Simulation summary

Crystal; Space group; Case; Functional; net magnetic moment μ [Bohr magnetons per atom]; observed
tetragonal UAsTe; P4/nmm; (001) plane strained biaxially by +3%; HSE06; 0.72; unstrained UAsTe (I4/mmm): saturation moment per atom 0.43 μB (magnetization)
tetragonal Mn5Fe2Ni7; P4/mmm; (001) plane strained biaxially by +3.6%; PBEsol; 2.01; -